Computed values

With GW (G0W0 from PBE), we obtain for wurtzite BN (at a pressure of 4 GPa) a computed minimum direct band gap of 10.23 eV. Experimentally, BN (hexagonal (layered), P63/mmc) has a smallest direct gap of 6.42 eV (film, 300 K, photocurrent excitation spectroscopy).